First-principles data

MnSe (manganese selenide) (Pmc2₁) was studied in DFT (PBE), where its net spin moment equals 0.0 μB per atom.
Co (cobalt) (Fm3̄m) (spins ferromagnetic) was studied in DFT (PBE), where its net spin moment equals 1.6 μB per atom. In the lab, Co (fcc, Fm-3m) shows a saturation moment per atom of 1.7 μB (approximate value).
Within RPBE, CaMn₂SbBi (P3m1) is found to have a net spin moment of 0.0 μB per atom.
Fe₃CoNi₂ (P4/mmm) (+2% biaxial strain in the (001) plane) was studied in DFT (PBEsol), where its net spin moment equals 1.8 μB per atom.
FeNi₃ (Cmmm) (on the lattice of PdNi3) was studied in DFT (PBE), where its net spin moment equals 1.2 μB per atom. As measured, unstrained FeNi3 (Pm-3m) has a saturation moment per atom of 1.183 μB (magnetic induction).
FeCo2Pt (Pmmm) was studied in DFT (PBE), where its net spin moment equals 1.6 μB per atom.
MgMnTe2 (P3m1) (on the lattice of MgZnTe2) was studied in LDA+U, where its net spin moment equals 1.2 μB per atom.
WCrO₆ (P4/mmm) was studied in PBEsol+U, where its net spin moment equals 0.0 μB per atom.